crystal & space group & system & functional & result & experiment \\
\hline
IrInSn & F-43m & - & DFT-r2SCAN & shear modulus 37 GPa; Young's modulus 101 GPa & - \\
Ni$_2$Al$_3$Si & I4/mmm & (001) face, no spin & DFT-r2SCAN & surface energy 0.69 J/m² & - \\
Li$_4$O(OH)$_2$ & I4/mmm & (001) face & r2SCAN+rVV10 & semilocal ionisation energy 4.45 eV; semilocal electron affinity -0.07 eV & - \\
W5MnC6 & P-62m, no. 189 & - & DFT-r2SCAN & energy of formation -0.04 eV per atom & - \\
Ac$_4$Sb$_3$F$_3$ & R$\bar{3}$m & - & G0W0 from r2SCAN (with r2SCAN's spin-orbit coupling added) & calculated least direct gap by G0W0 with spin-orbit coupling 1.18 eV; calculated excess of the least direct gap over the band gap by G0W0 with spin-orbit coupling 0.58 eV & - \\
MnOs$_2$ & P2/m & (100) face & DFT-r2SCAN & surface energy 2.73 J/m² & - \\
GdCuHg10Se4S8 & P1 & (011) surface & r2SCAN+rVV10 & surface energy 0.41 J/m² & - \\
Cs$_2$RbIn$_2$AlSe$_6$ & C2 & - & r2SCAN+rVV10 & density 4.55 g/cm³; energy above competing phases 27 meV/atom; cohesive energy 3.50 eV/atom & - \\
V7S8 & P3121 & - & DFT-r2SCAN & energy of formation -1.30 eV per atom & - \\
B$_3$As$_2$P & Cmc2$_1$ & interstitial hydrogen (H$_\text{i}$) & r2SCAN, against HSE06's band edges & defect's donor level, below the conduction-band bottom 1.37 eV; defect's acceptor level, above the valence-band top 0.71 eV; defect's deepest level, from the nearer band edge 0.71 eV; formation energy of interstitial H⁺ at the valence-band top 2.63 eV & - \\
LiRhAl$_2$ & P$\bar{3}$m1 & - & DFT-r2SCAN & volume 15.1 Å³ per atom & LiRhAl2 (Fm-3m): volume = 13.35 Å³/atom (diffraction) \\
TaPd$_2$ & C2/m & - & DFT-r2SCAN & calculated band gap 0.00 eV & - \\
Ba2SrMgTa2O9 & P3m1 & - & DFT-r2SCAN & shear modulus 92 GPa; Young's modulus 228 GPa & - \\
Pr$_2$IrAg & P2$_1$/m & - & DFT-r2SCAN & bulk modulus 66 GPa & - \\
Y$_2$(CO$_3$)$_3$ (yttrium carbonate) & Amm2 & - & DFT-r2SCAN & calculated least direct gap 5.31 eV & - \\
ZnFe$_2$(SeO$_3$)$_4$ & Pc & - & r2SCAN+U & volume 14.1 Å³ per atom & - \\
TlSbO$_2$ & C2/c & - & r2SCAN+rVV10 & bulk modulus 28 GPa & - \\
SrCaGaPN4 & I-4 & - & DFT-HSE06 & calculated least direct gap 5.13 eV; calculated band gap with spin-orbit coupling 4.85 eV; density 4.58 g/cm³; energy above competing phases 68 meV/atom & - \\
K$_2$Ba$_2$Te$_3$ & I2$_1$3 & - & DFT-HSE06 & calculated least direct gap 2.98 eV & - \\
Ru$_3$IrGaGe$_3$ & R3 & - & DFT-r2SCAN & bulk modulus 192 GPa & - \\
Rb3GdLu2O6 & P63/mcm & - & DFT-r2SCAN & calculated band gap 3.88 eV & - \\
Ag$_8$PbMg$_{16}$CdGa$_6$S$_{32}$ & P1 & - & r2SCANh & calculated band gap with spin-orbit coupling 1.76 eV; density 3.48 g/cm³; energy above competing phases 33 meV/atom & - \\
Zn$_2$SiO$_4$ (zinc silicate) & I$\bar{4}$2d & - & DFT-r2SCAN & volume 11.3 Å³ per atom & Zn2SiO4 (R-3): volume = 12.52 Å³/atom (diffraction) \\
Zr$_3$Pb$_2$B$_4$ & P$\bar{3}$m1 & - & r2SCAN+rVV10 & density 8.83 g/cm³; energy above competing phases 83 meV/atom; cohesive energy 6.21 eV/atom; states at Fermi level 0.26 per eV per atom & - \\